Computed values

HSE06 gives RhPdCu6 (space group P4/mmm) (on the lattice of RhNiCu6) a calculated band gap of 0.0 eV.
HSE06 predicts that tetragonal PtIr$_2$Ti$_3$ (space group P4/mmm) (-2.4% equibiaxial strain in (001)) has a calculated band gap of 0.0 eV.
HISS gives tetragonal Al$_2$Pt$_2$La (space group P4/mmm) (fixed LaPt$_2$Zn$_2$ cell) a calculated band gap of 0.0 eV.
evGW0@r²SCAN predicts that trigonal PtNaRbC$_2$ (space group P3m1) has a calculated band gap of 1.1 eV.
HSE06 predicts that KGaSiSeS3 (space group P1) has a calculated band gap of 4.1 eV.
HSE06 gives glaserite-type V$_2$ScK$_3$O$_8$ a calculated band gap of 4.8 eV.
HSE06 gives orthorhombic VCsSe$_3$ (space group C222$_1$) a calculated band gap of 0.0 eV.
HISS predicts that monoclinic ThCaRb$_2$O$_4$ (space group P2/m) (+3.6% equibiaxial strain in (010)) has a calculated band gap of 5.0 eV.
N12-SX gives triclinic AlInHg$_2$I$_4$ (space group P1) (+2.25% (001) biaxial strain, out-of-plane dimension fixed) a calculated band gap of 2.1 eV.
LDA (VWN) gives monoclinic SnSr$_2$S$_3$ (space group C2/c) a calculated band gap of 2.0 eV.
DD-r²SCANH gives Sc4GaAl3N8 (space group R3m) a calculated band gap of 1.4 eV.
LDA predicts that orthorhombic InTi$_2$ (space group Cmcm) has a calculated band gap of 0.0 eV.
rev-vdW-DF2 predicts that orthorhombic ZrIBr$_2$ (space group Ama2) has a calculated band gap of 0.0 eV.
HSE06 predicts that tetragonal SrSe$_3$ (space group P$\bar{4}$2$_1$m) has a calculated band gap of 2.0 eV.
r2SCAN gives orthorhombic TiGeO$_4$ (space group Pmma) (superlattice with 2/2 periodicity) a calculated band gap of 2.5 eV.
HSE06 gives orthorhombic NiCoTaHf (space group Amm2) a calculated band gap of 0.0 eV.
PBEsol predicts that cubic AlNiNb (space group F$\bar{4}$3m) has a calculated band gap of 0.0 eV.
r²SCAN+rVV10 predicts that tetragonal HgTl$_2$SiSe$_4$ (space group I$\bar{4}$2m) (pressurized to 2 GPa) has a calculated band gap of 1.1 eV.
evGW@r²SCAN predicts that monoclinic ordered In$_{0.5}$Ga$_{0.5}$Se (space group C2/c) has a calculated band gap of 1.2 eV.
r2SCAN predicts that rhombohedral ordered AlP$_{0.25}$As$_{0.75}$ (space group R3m) (-1% equibiaxial strain in (0001)) has a calculated band gap of 1.7 eV.
r2SCAN predicts that YPt2In (space group Fm-3m) has a calculated band gap of 0.0 eV.
DD-r²SCANH gives In3AlP2As2 (space group Amm2) a calculated band gap of 1.5 eV.
WC gives cubic InCu$_4$Ca (space group F$\bar{4}$3m) (uniaxially strained by -1.5% along [001]) a calculated band gap of 0.0 eV.
PBEsol+SOC gives hexagonal Zn$_3$Ni$_2$CoZr$_3$ (space group P$\bar{6}$2m) a calculated band gap of 0.0 eV.
HSE06 gives rhombohedral Al$_2$Ga$_3$P$_2$Sb$_3$ (space group R3m) (+1% equibiaxial strain in (0001)) a calculated band gap of 0.8 eV.
DD-RSH-CAM gives triclinic PbAgAsO$_4$ (space group P$\bar{1}$) a calculated band gap of 4.6 eV.
HSE06 predicts that monoclinic MoTl$_2$O$_2$S$_2$ (space group C2/c) (fixed K$_2$MoO$_2$S$_2$ cell) has a calculated band gap of 2.8 eV.
HSE06+D3(BJ) predicts that monoclinic TiZr$_3$Se$_2$Te$_6$ (space group P2/m) (+2% equibiaxial strain in (001)) has a calculated band gap of 0.0 eV.
M08-HX predicts that GaAl2P2As (space group I-4m2) (+3% uniaxial strain along [110]) has a calculated band gap of 4.0 eV.
r2SCAN predicts that Sc5Ga3N8 (space group Immm) (on the lattice of Sc5Al3N8) has a calculated band gap of 1.0 eV.
HSE06 predicts that orthorhombic CuCa$_2$O$_3$ (space group Immm) (-1% equibiaxial strain in (100)) has a calculated band gap of 0.0 eV. In the lab, unstrained CuCa2O3 (Immm) shows a band gap of 1.7 eV (electron spectroscopy).
PBEsol gives orthorhombic Nb$_4$WTa (space group Cmmm) a calculated band gap of 0.0 eV.